{"formula": "cubic diamond (carbon)", "xc": "MEAM (force field)", "V/N [A^3/atom]": 5.6, "experimental value": "volume = 5.67 Å³/atom (293 K, diffraction)"}
{"formula": "Sr2H3NO6", "sg": "P-62m", "xc": "PW91", "V/N [A^3/atom]": 11.5, "experimental value": "volume = 11.20 Å³/atom (293 K, diffraction)"}
{"formula": "GeSiO₄", "sg": "C222₁, No. 20", "xc": "PBEsol", "V/N [A^3/atom]": 14.6}
{"formula": "FeB-type TiSi", "sg": "Pnma", "xc": "PBEsol", "V/N [A^3/atom]": 14.5}
{"formula": "NaLiTaNbO₆", "sg": "R3, No. 146", "xc": "SevenNet-0 (machine-learned potential)", "V/N [A^3/atom]": 11.8}
{"formula": "SiGe", "sg": "Imm2", "xc": "PET-OMat-S (machine-learned potential)", "V/N [A^3/atom]": 21.9}
{"formula": "ZrTi₂FeNi₂", "sg": "P2₁/m, No. 11", "xc": "PBEsol", "V/N [A^3/atom]": 14.0}
{"formula": "YAlScGaN₄", "sg": "Cm, No. 8", "xc": "PBE", "V/N [A^3/atom]": 12.0}